[DD-PBE0] rhombohedral cesium hexafluorobromate (CsBrF6) [R-3m], +3% [0001] uniaxial strain: calculated smallest direct gap = 7.748 eV
[r²SCAN+D4] triclinic C20H20S2 [P-1], at 1 GPa: calculated smallest direct gap = 2.843 eV
[HSE06] tetragonal aluminum selenide (Al2Se3) [I4_1md]: calculated smallest direct gap = 3.553 eV, shear modulus (Hill average) = 17.30 GPa, Young's modulus (Hill average) = 42.95 GPa, elastic constant C11 = 70.50 GPa, elastic constant C12 = 11.79 GPa, elastic constant C13 = 10.80 GPa [observed: Al2Se3 (defect wurtzite, P63mc): band gap = 3.1 eV (300 K)]
[PBEsol0] β-indium monoselenide, biaxial ε_∥ = -1%, (0001) plane: calculated smallest direct gap = 1.873 eV [observed: unstrained InSe (P63/mmc): band gap = 1.27 eV (300 K, optical absorption)]
[HSE06] rhombohedral WSc6O12 [R-3]: calculated smallest direct gap = 4.345 eV
[HSE06] tetragonal KLaF4 [P4/mmm]: calculated smallest direct gap = 9.279 eV
[PBEsol+D3(BJ)] MgZn5S4Se2 [P3m1], at 2 GPa: calculated smallest direct gap = 1.824 eV
[LDA] trigonal zinc thiogallate (ZnGa2S4) [P-3m1], at 8 GPa: calculated smallest direct gap = 1.106 eV
[DD-r²SCANH] monoclinic ordered Ga0.25In0.25Al0.5N [C2/m]: calculated smallest direct gap = 3.861 eV
[GW (G₀W₀@r²SCAN)] rhombohedral Ga6BAs7 [R3m], in the unit cell of Al6BAs7: calculated smallest direct gap = 0.657 eV
[LDA] tetragonal strontium peroxide (SrO2) [I4/mmm], at 9 GPa: calculated smallest direct gap = 2.590 eV
[HSE06] Zr3GeO8 [I-42m], +3.6% shear strain between [001] and [110]: calculated smallest direct gap = 5.982 eV, energy relative to the unstrained cell = 1.204 meV/atom, shear stress = 1.024 GPa
[GW (G₀W₀@PBE)] tetragonal BiOBr [P4/nmm], -4.5% biaxial strain in the (001) plane, other dimensions held: calculated smallest direct gap = 4.181 eV, median energy of the optical transitions = 7.252 eV [observed: unstrained BiOBr (P4/nmm): smallest direct gap = 3.0 eV (293 K, optical absorption)]
[PBEsol+D3(BJ)] triclinic C2ClNO [P-1], at 0.5 GPa: calculated smallest direct gap = 2.753 eV
[r²SCAN+D3(BJ)] triclinic C5H3IN2O2 [P1], at 4 GPa: calculated smallest direct gap = 1.363 eV
[optB88-vdW] tetragonal TlCsSe [P4/nmm]: calculated smallest direct gap = 0.990 eV